First-principles data

## monoclinic Ca₂CdI₅Br (space group Cm)
HLE17 results
computed band gap Eg: 3.23 eV

## GeSe (space group P3m1)
r2SCAN+rVV10 results
remark: doubtful: it relaxed to a cell whose proportions differ from the given one's by over 8%
computed band gap Eg: 0.21 eV
expt.: GeSe (orthorhombic, Pnma): band gap = 1.16 eV

## rhombohedral CaMgTi₂O₆ (space group R3)
DFT-HSE06 results
computed band gap Eg: 5.30 eV

## cubic MgRh₂ (space group Fd-3m)
PBEsol+DMFT results
computed band gap Eg: 0.00 eV

## CuAuZnSnSe4 (space group I-4)
BEEF-vdW results
computed band gap Eg: 0.00 eV

## rhombohedral Mg₂STe (space group R3m), [1-100], [0001] shear strain component = +3%
HISS+SOC results
computed band gap Eg: 2.37 eV

## α-Bi₂Se₃, uniaxial strain ε = +1.2% along [11-20]
optB88-vdW results
computed band gap Eg: 0.19 eV
expt.: unstrained Bi2Se3 (quintuple-layer structure, R-3m): band gap = 0.3 eV (ARPES)

## hexagonal LuCuSi (space group P6₃mc), (0001) in-plane biaxial strain of +3%, no out-of-plane cell relaxation
LDA (VWN) results
computed band gap Eg: 0.00 eV